{"formula": "IrTa3", "sg": "Pm-3n", "xc": "r2SCAN", "heat of formation [eV/atom]": -0.54}
{"formula": "CN2NbTa2", "sg": "Cm", "xc": "r2SCAN", "DOS within ~0.2 eV of E_F [states/eV per atom]": 0.455, "orientationally averaged unscreened plasma frequency [eV]": 3.961, "orientation-averaged ρλ product [10⁻¹⁶ Ω m²]": 13.12}
{"formula": "GeO3Zn", "sg": "Amm2", "case": "+2.4% strain applied along the [010] axis", "xc": "r2SCANh", "theoretical bandgap [eV]": 3.00}
{"formula": "A15 InNb3", "xc": "rev-vdW-DF2", "atomic volume [A^3/atom]": 18.7, "experiment": "volume = 18.64 Å³/atom (diffraction)"}
{"formula": "MgCdTe2", "sg": "P-4m2", "case": "+1.5% biaxial strain in the (001) plane", "xc": "r2SCAN", "energy relative to the unstrained structure [meV per atom]": 1.710, "average in-plane stress (σ_xx + σ_yy)/2 (tensile > 0) [GPa]": 0.562}
{"formula": "Cu3Mg2Sb", "sg": "R-3m", "xc": "PBEsol", "bulk modulus B [GPa]": 88}
{"formula": "AgBiNa2", "sg": "Cmcm", "xc": "HISS", "theoretical minimum direct band gap [eV]": 1.156, "directionally averaged hole effective mass (harmonic mean) [mₑ]": 0.399}
{"formula": "SrMg3S4", "sg": "Cmmm", "xc": "MACE-MPA-0 (machine-learned potential)", "heat of formation [eV/atom]": -1.53}
{"formula": "ordered Sr0.5Ca0.5HfO3", "sg": "Pmc2_1", "xc": "r2SCAN", "heat of formation [eV/atom]": -3.64}
{"formula": "ZrTi3Si4", "sg": "Cm", "case": "+2% uniaxial strain along [100]", "xc": "vdW-DF-cx", "atomic volume [A^3/atom]": 15.6}
{"formula": "CuAu-ordered CuInTe2", "sg": "P-4m2", "xc": "PBEsol", "lowest optical-branch frequency at the BZ center (negative for an imaginary mode) [cm-1]": 44.84, "mean κ_lat (T = 300 K) [W/mK]": 8.815, "lattice thermal conductivity perpendicular to the c axis at 300 K [W/mK]": 9.296, "κ_L along the c axis at 300 K [W/mK]": 7.852, "average κ_L at 300 K (isotopically pure) [W/mK]": 8.957, "experiment": "CuInTe2 (I-42d): thermal conductivity = 5.9 W/(m K) (300 K, less the electrons' part, lattice part); CuInTe2 (chalcopyrite, I-42d): thermal conductivity = 4.9 W/(m K) (300 K)"}
{"formula": "NiV2", "sg": "Fmmm", "case": "(010) in-plane biaxial strain of +2%", "xc": "HSE06", "theoretical bandgap [eV]": 0.00}
{"formula": "ordered LuSBr0.5I0.5", "sg": "Pmm2", "xc": "MACE-MPA-0+D3(BJ) (machine-learned potential)", "remark": "without LO-TO splitting", "top zone-centre optical mode [cm-1]": 310}
{"formula": "BeHg3S2Se2", "sg": "Fmm2", "case": "(001)-plane biaxial strain: +2%, cell clamped out of plane", "xc": "SevenNet-0+D3(BJ) (machine-learned potential)", "energy relative to the unstrained structure [meV per atom]": 6.529, "average in-plane stress (σ_xx + σ_yy)/2 (tensile > 0) [GPa]": 2.075}
{"formula": "LiPtIn2", "sg": "Fm-3m", "xc": "r2SCAN", "remark": "without LO-TO splitting", "top zone-centre optical mode [cm-1]": 300}
{"formula": "Ga2AlPSb2", "sg": "P3m1", "case": "+2% biaxial strain in the (10-10) plane", "xc": "PET-OMat-S (machine-learned potential)", "atomic volume [A^3/atom]": 27.8}